Computed values

PBEsol predicts that ordered Ge$_{0.5}$Sn$_{0.5}$O$_2$ (P$\bar{4}$2$_1$m) has a volume of 10.8 Å³ per atom.
PBEsol gives Si5C2Ge3 (I-4m2) (+1% biaxial strain in the (001) plane) a density of states within about 0.2 eV of the Fermi level of 0.127 states/eV per atom.
PBEsol predicts that LaAlS$_3$ (I$\bar{4}$m2) has a formation energy of -1.48 eV per atom.
HSE06@PBE gives phenacite-type germanium(IV) nitride a calculated band gap of 3.63 eV.
GLLB-SC predicts that cubic BaTiO3 (Pm-3m) (+0.5% uniaxial strain along [110]) (remark: doubtful) has a hole mass (harmonic mean over directions) of 1.360 m_e.
PBE+D3(BJ) predicts that ordered Nb$_{0.5}$Ta$_{0.5}$SSe (P3m1) (+3% equibiaxial strain in (0001)) has a volume of 20.9 Å³ per atom.
PET-OMAD-S (machine-learned potential) gives BaAlGe (P$\bar{6}$m2) (+0.75% equibiaxial strain in (0001)) an energy relative to the unstrained cell of 1.168 meV/atom and a mean in-plane stress, positive in tension of 0.885 GPa.
PBE0 gives ordered Sn$_{0.25}$Si$_{0.75}$ (P3m1) (uniaxial [11$\bar{2}$0] strain of -1.6%) (remark: doubtful: it includes the strain energy of another functional's geometry) an energy relative to the unstrained cell of 6.103 meV/atom.
PBE predicts that ordered In$_{0.75}$Ga$_{0.25}$Sb$_{0.25}$As$_{0.75}$ (Pm) has a volume of 29.7 Å³ per atom.
Measurements on LiCoF4 (P21/c) find a volume of 10.61 Å³/atom (diffraction). PBE+U gives LiCoF$_4$ (I4$_1$/amd) a volume of 12.5 Å³ per atom.
PBE predicts that a sheet of MoTe$_2$ (molybdenum ditelluride) has an electron affinity of 3.79 eV.
PET-OMAD-S (machine-learned potential) gives ZrTi$_6$N$_7$ (C2/m) (+1.6% equibiaxial strain in (001)) an energy relative to the unstrained cell of 6.923 meV/atom and a mean in-plane stress, positive in tension of 7.023 GPa.
SevenNet-0 (machine-learned potential) predicts that Mg$_2$ScNbO$_6$ (P4/mmm) has a volume of 12.8 Å³ per atom.
As measured, unstrained CuInTe2 (I-42d) has a volume of 29.33 Å³/atom (diffraction). MACE-MPA-0 (machine-learned potential) predicts that CuInTe$_2$ (copper indium telluride) (C2/m) (-0.5% equibiaxial strain in (100)) has a volume of 25.3 Å³ per atom.
PBE predicts that Tm$_3$NiSi$_3$ (C2/m) has a volume of 18.9 Å³ per atom.
CHGNet 0.3.0 (machine-learned potential) predicts that ordered AlIn$_{0.5}$Ga$_{0.5}$O$_3$ (P$\bar{3}$m1) (uniaxial [0001] strain of +2.25%) has an energy relative to the unstrained cell of 3.937 meV/atom and a uniaxial stress, positive in tension of 4.984 GPa.
LDA predicts that CuSnO3 (R32) has a density of states within about 0.2 eV of the Fermi level of 0.541 states/eV per atom, a spin polarisation near the Fermi level of -83.69 % and a largest spin moment on one atom of 0.613 μB.
PET-MAD-S 1.6 (machine-learned potential) gives CsW2O6 (Fd-3m) (-1.5% biaxial strain in the (001) plane) an energy relative to the unstrained cell of 4.837 meV/atom and a mean in-plane stress, positive in tension of -3.495 GPa.
PET-OMat-S (machine-learned potential) gives ordered Si$_{0.5}$Ge$_{0.5}$ (I$\bar{4}$m2) (pressure: 2 GPa) a volume of 17.0 Å³ per atom.
PBE predicts that ordered Cd$_{0.25}$Zn$_{0.75}$S$_{0.5}$Se$_{0.5}$ (Cmm2) (+2.4% equibiaxial strain in (100)) has a lattice constant a of 7.903 Å, a lattice constant b of 8.278 Å, a lattice constant c of 5.838 Å, a density of 4.613 g/cm³, a mean distance to the nearest neighbour of 2.453 Å and a shortest distance from Zn to its first shell of neighbours of 2.402 Å.
r2SCAN+rVV10 gives ScZnInO$_4$ (R3m) a hole mass (harmonic mean over directions) of 1.894 m_e.
PBE predicts that PbLa$_2$TiO$_6$ (R$\bar{3}$) (pressure: 1.5 GPa) has a change in volume of -1.602 %.
r2SCAN predicts that YScLa$_2$O$_6$ (P$\bar{3}$m1) (remark: doubtful) has a hole mass (harmonic mean over directions) of 3.517 m_e.
PBE predicts that ordered SnZr$_{0.5}$Ti$_{0.5}$O$_3$ (R3m) has a calculated band gap of 2.07 eV.